Computed values

tetragonal SrBeGeO4 (I-4, #82) | r²SCAN | effective mass of holes in the a–b plane 4.7 m_0 | c-axis hole effective mass 4.5 m_0
hexagonal K3Nb3Si2O13 (P-62c, #190) | r²SCAN | volume per atom 13 Å³/atom; vs observed: volume 13.44 Å³/atom (293 K, diffraction)